Calculated properties

half-Heusler TiNiSn by OFR2 -> isotropic shear modulus 75.8 GPa, aggregate Young's modulus 193 GPa, Poisson's ratio of a randomly oriented polycrystal 0.274, elastic stiffness coefficient c11 250 GPa, elastic stiffness coefficient c12 88.5 GPa, elastic stiffness coefficient c13 88.5 GPa [measured: shear modulus 67.5 GPa (half-Heusler, isotropic polycrystal, printed as c44, RUS), Young's modulus 171.6 GPa (half-Heusler, polycrystal, RUS), Poisson's ratio 0.271 (half-Heusler, polycrystal, RUS)]
β-NaBH4 [#137] by RPBE -> isotropic shear modulus 6.70 GPa, aggregate Young's modulus 17.5 GPa, Poisson's ratio of a randomly oriented polycrystal 0.305
pyrite-type MnS2 by revTPSS -> isotropic shear modulus 38.3 GPa, aggregate Young's modulus 93.7 GPa, Poisson's ratio of a randomly oriented polycrystal 0.225, elastic stiffness coefficient c11 116 GPa, elastic stiffness coefficient c12 27.2 GPa, elastic stiffness coefficient c13 27.2 GPa
skutterudite RhAs3 by r2SCAN+D4 -> isotropic shear modulus 85.4 GPa, aggregate Young's modulus 211 GPa, Poisson's ratio of a randomly oriented polycrystal 0.235, elastic stiffness coefficient c11 256 GPa, elastic stiffness coefficient c12 71.0 GPa, elastic stiffness coefficient c13 71.0 GPa
hexagonal close-packed Lu by r2SCAN meta-GGA -> isotropic shear modulus 36.5 GPa, aggregate Young's modulus 87.5 GPa, Poisson's ratio of a randomly oriented polycrystal 0.199, elastic stiffness coefficient c11 99.7 GPa, elastic stiffness coefficient c12 33.7 GPa, elastic stiffness coefficient c13 17.0 GPa [measured: shear modulus 27.2 GPa (hcp, 300 K), Young's modulus 68.6 GPa (hcp, 298 K), Poisson's ratio 0.261 (polycrystal, 295 K), C11 88.96 GPa (hcp, single crystal, 147.4 K), C12 32 GPa (hcp, single crystal, 300 K), C13 28 GPa (single crystal)]
beta-HfB2O5 by DFT-LDA -> isotropic shear modulus 151 GPa, aggregate Young's modulus 376 GPa, Poisson's ratio of a randomly oriented polycrystal 0.246, elastic stiffness coefficient c11 425 GPa, elastic stiffness coefficient c12 156 GPa, elastic stiffness coefficient c13 118 GPa
LiF by revPBE+D3 -> isotropic shear modulus 55.9 GPa, aggregate Young's modulus 133 GPa, Poisson's ratio of a randomly oriented polycrystal 0.192, elastic stiffness coefficient c11 133 GPa, elastic stiffness coefficient c12 41.3 GPa, elastic stiffness coefficient c13 41.3 GPa [measured: shear modulus 48.46 GPa (rock salt, 297 K, adiabatic, Hill average from single-crystal constants, resonance), Young's modulus 110 GPa, Poisson's ratio 0.216 (isotropic average of measured elastic constants), C11 119 GPa (single crystal, 298 K), C12 47.6 GPa (295 K)]
orthorhombic perovskite LaGaO3 by r2SCAN+rVV10 -> isotropic shear modulus 89.2 GPa, aggregate Young's modulus 231 GPa, Poisson's ratio of a randomly oriented polycrystal 0.293, elastic stiffness coefficient c11 306 GPa, elastic stiffness coefficient c12 108 GPa, elastic stiffness coefficient c13 118 GPa
AlB2-type CrB2 by GGA-PBE -> isotropic shear modulus 191 GPa, aggregate Young's modulus 459 GPa, Poisson's ratio of a randomly oriented polycrystal 0.204, elastic stiffness coefficient c11 610 GPa, elastic stiffness coefficient c12 138 GPa, elastic stiffness coefficient c13 104 GPa [measured: shear modulus 175 GPa (single crystal, 300 K, rectangular parallelepiped resonance), Young's modulus 540 GPa, Poisson's ratio 0.207 (300 K, Hill average of measured elastic constants), C11 583.7 GPa (single crystal, 300 K, rectangular parallelepiped resonance), C12 117.3 GPa (single crystal, 300 K, rectangular parallelepiped resonance), C13 119.7 GPa (single crystal, 300 K, rectangular parallelepiped resonance)]
KPb2Cl5 [#14] by optB88-vdW (remark: it relaxed far from the starting structure) -> isotropic shear modulus 12.4 GPa, aggregate Young's modulus 32.4 GPa, Poisson's ratio of a randomly oriented polycrystal 0.304, elastic stiffness coefficient c11 46.1 GPa, elastic stiffness coefficient c12 22.2 GPa, elastic stiffness coefficient c13 22.7 GPa [measured: shear modulus 14.3 GPa (G66, approximate), Young's modulus 29.9 GPa (single crystal, E1, along axis 1, approximate)]
BN [#216] by DFT-LDA -> isotropic shear modulus 404 GPa, aggregate Young's modulus 908 GPa, Poisson's ratio of a randomly oriented polycrystal 0.124, elastic stiffness coefficient c11 824 GPa, elastic stiffness coefficient c12 192 GPa, elastic stiffness coefficient c13 192 GPa [measured: shear modulus 399 GPa (zincblende, single crystal, Brillouin scattering), Young's modulus 850 GPa (cubic, polycrystal, bulk, 100 nm indent depth, nanoindentation), Poisson's ratio 0.15 (cubic), C11 820 GPa (cubic, 298 K), C12 190 GPa (cubic (c-BN))]
TiBe12 [I4/mmm] by r2SCAN meta-GGA -> isotropic shear modulus 144 GPa, aggregate Young's modulus 315 GPa, Poisson's ratio of a randomly oriented polycrystal 0.0927, elastic stiffness coefficient c11 370 GPa, elastic stiffness coefficient c12 -5.8 GPa, elastic stiffness coefficient c13 31.3 GPa [measured: shear modulus 128 GPa (D2b), Young's modulus 294.9 GPa (polycrystal, nanoindentation), Poisson's ratio 0.099 (D2b)]
LaB6 [#221] by vdW-DF-cx -> isotropic shear modulus 130 GPa, aggregate Young's modulus 313 GPa, Poisson's ratio of a randomly oriented polycrystal 0.205, elastic stiffness coefficient c11 476 GPa, elastic stiffness coefficient c12 26.8 GPa, elastic stiffness coefficient c13 26.8 GPa [measured: Young's modulus 479 GPa (298 K), Poisson's ratio 0.2, C11 474 GPa (single crystal, 200 K, ultrasonic), C12 18.2 GPa (single crystal, 300 K, sound velocity)]
rock-salt EuS by vdW-DF2 -> isotropic shear modulus 35.3 GPa, aggregate Young's modulus 85.3 GPa, Poisson's ratio of a randomly oriented polycrystal 0.206, elastic stiffness coefficient c11 118 GPa, elastic stiffness coefficient c12 13.4 GPa, elastic stiffness coefficient c13 13.4 GPa [measured: C11 131 GPa (cubic, 77 K), C12 11 GPa (cubic, 77 K)]
rhombohedral Bi [#166] by BLYP -> isotropic shear modulus 6.24 GPa, aggregate Young's modulus 16.3 GPa, Poisson's ratio of a randomly oriented polycrystal 0.306, elastic stiffness coefficient c11 48.6 GPa, elastic stiffness coefficient c12 16.1 GPa, elastic stiffness coefficient c13 9.6 GPa [measured: shear modulus 12 GPa, Young's modulus 32 GPa (in tension), Poisson's ratio 0.333 (polycrystal), C11 63.7 GPa (single crystal, 295 K), C12 24.7 GPa (trigonal, single crystal, 293 K, ultrasonic), C13 24.7 GPa (single crystal, ultrasonic pulse echo)]
portlandite (Ca(OH)2) by rVV10 -> isotropic shear modulus 23.2 GPa, aggregate Young's modulus 58.6 GPa, Poisson's ratio of a randomly oriented polycrystal 0.265, elastic stiffness coefficient c11 107 GPa, elastic stiffness coefficient c12 35.8 GPa, elastic stiffness coefficient c13 16.1 GPa [measured: shear modulus 21.2 GPa (single crystal, Brillouin scattering), Young's modulus 38 GPa, Poisson's ratio 0.23 (single crystal, Brillouin scattering), C11 102.8 GPa (single crystal, Brillouin scattering), C12 32.1 GPa (single crystal, Brillouin scattering), C13 8.9 GPa (single crystal, Brillouin scattering)]
L12 ZrRh3 [Pm-3m] by PBE0 -> isotropic shear modulus 137 GPa, aggregate Young's modulus 346 GPa, Poisson's ratio of a randomly oriented polycrystal 0.259, elastic stiffness coefficient c11 377 GPa, elastic stiffness coefficient c12 171 GPa, elastic stiffness coefficient c13 171 GPa
hexagonal close-packed Tl by GGA-PBEsol -> isotropic shear modulus 6.96 GPa, aggregate Young's modulus 19.7 GPa, Poisson's ratio of a randomly oriented polycrystal 0.411, elastic stiffness coefficient c11 42.8 GPa, elastic stiffness coefficient c12 34.9 GPa, elastic stiffness coefficient c13 30.0 GPa [measured: shear modulus 2.8 GPa (hexagonal), Young's modulus 8.3 GPa, Poisson's ratio 0.45 (α-Tl, hcp), C11 41.9 GPa (α-Tl, hcp), C12 36.6 GPa (α-Tl, hcp), C13 29 GPa (single crystal, 300 K, ultrasonic pulse-echo)]
antiferroelectric KCN by AM05 -> isotropic shear modulus 5.15 GPa, aggregate Young's modulus 13.8 GPa, Poisson's ratio of a randomly oriented polycrystal 0.337
chalcopyrite CuGaTe2 by rVV10 -> isotropic shear modulus 22.8 GPa, aggregate Young's modulus 58.9 GPa, Poisson's ratio of a randomly oriented polycrystal 0.291, elastic stiffness coefficient c11 66.6 GPa, elastic stiffness coefficient c12 38.1 GPa, elastic stiffness coefficient c13 37.2 GPa [measured: Young's modulus 60.4 GPa (chalcopyrite, ultrasound)]
dhcp La [#194] by AM05 -> isotropic shear modulus 18.2 GPa, aggregate Young's modulus 44.0 GPa, Poisson's ratio of a randomly oriented polycrystal 0.210, elastic stiffness coefficient c11 52.1 GPa, elastic stiffness coefficient c12 17.1 GPa, elastic stiffness coefficient c13 7.9 GPa [measured: shear modulus 15 GPa (α, hexagonal), Young's modulus 38.4 GPa (hcp), Poisson's ratio 0.28 (α, dhcp)]
B2 TlCl by AM05 -> isotropic shear modulus 9.45 GPa, aggregate Young's modulus 25.1 GPa, Poisson's ratio of a randomly oriented polycrystal 0.328, elastic stiffness coefficient c11 42.4 GPa, elastic stiffness coefficient c12 15.2 GPa, elastic stiffness coefficient c13 15.2 GPa [measured: shear modulus 9.2 GPa, Young's modulus 24 GPa, Poisson's ratio 0.33 (CsCl type, 300 K, Hill average from single-crystal constants, ultrasonic pulse), C11 40.3 GPa (single crystal), C12 15.3 GPa (single crystal)]
δ′-LiAl3 by vdW-DF3-opt2 -> isotropic shear modulus 43.1 GPa, aggregate Young's modulus 106 GPa, Poisson's ratio of a randomly oriented polycrystal 0.226, elastic stiffness coefficient c11 134 GPa, elastic stiffness coefficient c12 29.4 GPa, elastic stiffness coefficient c13 29.4 GPa
Ca3Fe2Si3O12 [Ia-3d] by GGA-PBEsol -> isotropic shear modulus 79.4 GPa, aggregate Young's modulus 202 GPa, Poisson's ratio of a randomly oriented polycrystal 0.271, elastic stiffness coefficient c11 262 GPa, elastic stiffness coefficient c12 89.0 GPa, elastic stiffness coefficient c13 89.0 GPa [measured: shear modulus 90 GPa (andradite garnet), C11 289 GPa (andradite, garnet, single crystal, 298 K, 96 mol% andradite), C12 92 GPa (andradite, garnet, single crystal, 298 K, 96 mol% andradite)]
antifluorite Mg2Pb by GGA-PBEsol -> isotropic shear modulus 25.3 GPa, aggregate Young's modulus 62.4 GPa, Poisson's ratio of a randomly oriented polycrystal 0.233, elastic stiffness coefficient c11 67.5 GPa, elastic stiffness coefficient c12 24.7 GPa, elastic stiffness coefficient c13 24.7 GPa [measured: shear modulus 28.4 GPa (Voigt average from measured stiffnesses), Young's modulus 68.2 GPa, Poisson's ratio 0.21, C11 71.7 GPa, C12 22.1 GPa]
MnWO4 [P2/c] by r2SCANh -> isotropic shear modulus 55.2 GPa, aggregate Young's modulus 147 GPa, Poisson's ratio of a randomly oriented polycrystal 0.329, elastic stiffness coefficient c11 213 GPa, elastic stiffness coefficient c12 98.7 GPa, elastic stiffness coefficient c13 113 GPa
Co3Al2Si3O12 [Ia-3d] by revPBE+D3 (remark: D3 may have made this false) -> isotropic shear modulus 87.6 GPa, aggregate Young's modulus 225 GPa, Poisson's ratio of a randomly oriented polycrystal 0.283, elastic stiffness coefficient c11 292 GPa, elastic stiffness coefficient c12 112 GPa, elastic stiffness coefficient c13 112 GPa
gamma-Ge3N4 [Fd-3m] by revTPSS -> isotropic shear modulus 162 GPa, aggregate Young's modulus 395 GPa, Poisson's ratio of a randomly oriented polycrystal 0.219, elastic stiffness coefficient c11 374 GPa, elastic stiffness coefficient c12 164 GPa, elastic stiffness coefficient c13 164 GPa [measured: shear modulus 141 GPa (γ, spinel, nanoindentation)]
pyrochlore Y2Ti2O7 by LAK -> isotropic shear modulus 109 GPa, aggregate Young's modulus 276 GPa, Poisson's ratio of a randomly oriented polycrystal 0.269, elastic stiffness coefficient c11 357 GPa, elastic stiffness coefficient c12 120 GPa, elastic stiffness coefficient c13 120 GPa [measured: C11 329.5 GPa (single crystal, resonant ultrasound spectroscopy)]
gamma-CuBr [#216] by rev-vdW-DF2 -> isotropic shear modulus 10.3 GPa, aggregate Young's modulus 28.9 GPa, Poisson's ratio of a randomly oriented polycrystal 0.399, elastic stiffness coefficient c11 55.0 GPa, elastic stiffness coefficient c12 43.9 GPa, elastic stiffness coefficient c13 43.9 GPa [measured: C11 43.5 GPa, C12 34.9 GPa]
K2Zn(CN)4 [#227] by rVV10 -> isotropic shear modulus 3.47 GPa, aggregate Young's modulus 9.88 GPa, Poisson's ratio of a randomly oriented polycrystal 0.422, elastic stiffness coefficient c11 28.1 GPa, elastic stiffness coefficient c12 17.8 GPa, elastic stiffness coefficient c13 17.8 GPa
Mn2SiO4 olivine by PBE+U -> isotropic shear modulus 46.1 GPa, aggregate Young's modulus 122 GPa, Poisson's ratio of a randomly oriented polycrystal 0.320, elastic stiffness coefficient c11 147 GPa, elastic stiffness coefficient c12 80.7 GPa, elastic stiffness coefficient c13 75.0 GPa [measured: shear modulus 54.6 GPa (ultrasonic resonance), Poisson's ratio 0.314 (olivine, single crystal, 298 K, Hill average of single-crystal constants, resonance)]